Simulation summary

Calculations on triclinic Li13Co6RuO20 [P1] with r2SCAN+U yield a largest atomic magnetic moment of 1.48 μ_B and a saturation magnetization of 0.00 T.
With r2SCAN+U, we obtain for tetragonal BeMnF4 [I4_1/amd] a largest atomic magnetic moment of 4.34 μ_B, a saturation magnetization of 0.00 T and an E(lowest non-FM order) − E(FM) of -3 meV per magnetic atom.
Calculations on tetragonal K3MnO4 [I-42m] with r2SCAN+U yield a largest atomic magnetic moment of 1.57 μ_B, a saturation magnetization of 0.00 T and an E(lowest non-FM order) − E(FM) of -1 meV per magnetic atom.
With r2SCAN meta-GGA, we obtain for tetragonal Ba2Mn2CuGaP4 [P-4m2] a largest atomic magnetic moment of 3.66 μ_B, a saturation magnetization of 0.00 T and a magnitude of the spin polarization at the Fermi level of 11 %.
Calculations on NaCr2F6 [P1] with r2SCAN+U (remark: the magnetic order is undecided) yield a largest atomic magnetic moment of 3.08 μ_B, a saturation magnetization of 0.00 T and an E(lowest non-FM order) − E(FM) of -1 meV per magnetic atom.
Calculations on rhombohedral CrO2 [R-3m] with r2SCAN+U yield a largest atomic magnetic moment of 1.93 μ_B, a saturation magnetization of 0.71 T, a magnitude of the spin polarization at the Fermi level of 100 % and an E(lowest non-FM order) − E(FM) of 7 meV per magnetic atom. Measurements on CrO2 (P42/mnm) find a saturation magnetisation of 0.62 T (293 K).
With r2SCAN+U, we obtain for Cr3NbO8 [P2] a largest atomic magnetic moment of 2.25 μ_B, a saturation magnetization of 0.68 T, a magnitude of the spin polarization at the Fermi level of 100 % and an E(lowest non-FM order) − E(FM) of 10 meV per magnetic atom.
Calculations on TlMnPO4 [Pna21] with r2SCAN+U yield a largest atomic magnetic moment of 4.11 μ_B, a saturation magnetization of 0.00 T and an E(lowest non-FM order) − E(FM) of -6 meV per magnetic atom.
Calculations on orthorhombic Na5NiO3Se [Pmc2_1] with r2SCAN meta-GGA yield a largest atomic magnetic moment of 1.75 μ_B, a saturation magnetization of 0.00 T and an E(lowest non-FM order) − E(FM) of -108 meV per magnetic atom.
With r2SCAN meta-GGA, we obtain for orthorhombic SmFeC2 [Amm2] (remark: 4f moments left out) a largest atomic magnetic moment of 1.89 μ_B, a saturation magnetization of 0.00 T, a magnitude of the spin polarization at the Fermi level of 0.0 % and an E(lowest non-FM order) − E(FM) of -78 meV per magnetic atom.
Calculations on Th2NpSi2 [P4/mbm] with r2SCAN meta-GGA yield a largest atomic magnetic moment of 3.97 μ_B, a saturation magnetization of 0.00 T, a magnitude of the spin polarization at the Fermi level of 0.0 % and an E(lowest non-FM order) − E(FM) of -47 meV per magnetic atom.
Calculations on monoclinic CsV2P5O16 [Pc] with r2SCAN+U (remark: the magnetic order is undecided) yield a largest atomic magnetic moment of 1.54 μ_B and a saturation magnetization of 0.14 T.
With r2SCAN+U, we obtain for orthorhombic NaCrTcO4 [Cmc2_1] a largest atomic magnetic moment of 2.30 μ_B, a saturation magnetization of 0.00 T and an E(lowest non-FM order) − E(FM) of -131 meV per magnetic atom.
With r2SCAN+U, we obtain for cubic Ac2CoTiO6 [Fm-3m] a largest atomic magnetic moment of 2.58 μ_B, a saturation magnetization of 0.00 T and an E(lowest non-FM order) − E(FM) of -7 meV per magnetic atom.
With r2SCAN+U, we obtain for K3CrO(CO3)2 [Cmmm] a largest atomic magnetic moment of 2.21 μ_B, a saturation magnetization of 0.00 T and an E(lowest non-FM order) − E(FM) of -144.3 meV per magnetic atom.
Calculations on monoclinic Ca2MnIrO6 [P2_1/c] with r2SCAN meta-GGA yield a largest atomic magnetic moment of 2.64 μ_B, a saturation magnetization of 0.21 T, a magnitude of the spin polarization at the Fermi level of 100 % and an E(lowest non-FM order) − E(FM) of 25 meV per magnetic atom.
With r2SCAN meta-GGA, we obtain for tetragonal MnZn2As2 [P-4m2] a largest atomic magnetic moment of 4.11 μ_B, a saturation magnetization of 0.00 T and an E(lowest non-FM order) − E(FM) of -134 meV per magnetic atom.
Calculations on EuNbB4 [P6/mmm] with r2SCAN meta-GGA yield a largest atomic magnetic moment of 6.52 μ_B, a saturation magnetization of 0.00 T, a magnitude of the spin polarization at the Fermi level of 0.0 % and an E(lowest non-FM order) − E(FM) of -20 meV per magnetic atom.
Calculations on monoclinic U3BC2 [C2/m] with r2SCAN meta-GGA yield a largest atomic magnetic moment of 1.42 μ_B, a saturation magnetization of 0.00 T, a magnitude of the spin polarization at the Fermi level of 0.0 % and an E(lowest non-FM order) − E(FM) of -44 meV per magnetic atom.
With r2SCAN+rVV10, we obtain for Pm4S3 [R-3m] (remark: 4f moments left out; the magnetic order is undecided) a largest atomic magnetic moment of 0.16 μ_B, a saturation magnetization of 0.07 T, a magnitude of the spin polarization at the Fermi level of 27 % and an E(lowest non-FM order) − E(FM) of -1 meV per magnetic atom.
Calculations on Cu3CdTi4O12 [Im-3] with DFT (PBE) yield a largest atomic magnetic moment of 0.55 μ_B, a saturation magnetization of 0.00 T and an E(lowest non-FM order) − E(FM) of -14 meV per magnetic atom.
With r2SCAN+U, we obtain for cubic K2CoF6 [Fm-3m] a largest atomic magnetic moment of 3.40 μ_B and a saturation magnetization of 0.43 T.
With r2SCAN+U, we obtain for Cu4VSCl6 [F-43m] a largest atomic magnetic moment of 2.44 μ_B, a saturation magnetization of 0.04 T, a magnitude of the spin polarization at the Fermi level of 96 % and an E(lowest non-FM order) − E(FM) of 99 meV per magnetic atom.
With r2SCAN meta-GGA, we obtain for monoclinic K2Mn2O3 [P2_1/c] a largest atomic magnetic moment of 3.78 μ_B, a saturation magnetization of 0.00 T and an E(lowest non-FM order) − E(FM) of -165 meV per magnetic atom.
With r2SCAN meta-GGA, we obtain for tetragonal KNi4S4 [I4/m] (remark: the magnetic order is undecided) a largest atomic magnetic moment of 0.19 μ_B, a saturation magnetization of 0.07 T, a magnitude of the spin polarization at the Fermi level of 5 % and an E(lowest non-FM order) − E(FM) of 0.0 meV per magnetic atom.
With r2SCAN meta-GGA, we obtain for orthorhombic CaMn2O4 [Fdd2] a largest atomic magnetic moment of 3.15 μ_B, a saturation magnetization of 0.00 T and an E(lowest non-FM order) − E(FM) of -85 meV per magnetic atom. As measured, CaMn2O4 (orthorhombic, Pbcm) has an ordered moment of 3.6 μB (for Mn, 4.2 K).
Calculations on orthorhombic Sr2Co2O5 [Amm2] with r2SCAN+U yield a largest atomic magnetic moment of 2.82 μ_B, a saturation magnetization of 0.00 T and an E(lowest non-FM order) − E(FM) of -107 meV per magnetic atom. Experimentally, SrCoO2.5 (Ima2) has an ordered moment of 3.12 μB (for Co, give or take 0.13, the larger of two, on the octahedral site, at 10 K, by neutron diffraction, on a powder).
With r2SCAN meta-GGA, we obtain for Heusler UPd2Pb a largest atomic magnetic moment of 2.38 μ_B, a saturation magnetization of 0.00 T, a magnitude of the spin polarization at the Fermi level of 0.0 % and an E(lowest non-FM order) − E(FM) of -75 meV per magnetic atom.
With r2SCAN meta-GGA, we obtain for trigonal Na3ScIr2O9 [P-3m1] a largest atomic magnetic moment of 0.84 μ_B and a saturation magnetization of 0.00 T.
With r2SCAN meta-GGA, we obtain for orthorhombic Rb2CuFeS4 [Fddd] a largest atomic magnetic moment of 2.76 μ_B, a saturation magnetization of 0.17 T, a magnitude of the spin polarization at the Fermi level of 100 % and an E(lowest non-FM order) − E(FM) of 30 meV per magnetic atom.
With r2SCAN meta-GGA, we obtain for monoclinic NiCr2Se4 [C2/m] a largest atomic magnetic moment of 2.92 μ_B, a saturation magnetization of 0.00 T and an E(lowest non-FM order) − E(FM) of -27 meV per magnetic atom.
With r2SCAN meta-GGA, we obtain for orthorhombic U9B2N9 [Cmmm] a largest atomic magnetic moment of 1.56 μ_B, a saturation magnetization of 0.00 T, a magnitude of the spin polarization at the Fermi level of 0.0 % and an E(lowest non-FM order) − E(FM) of -7 meV per magnetic atom.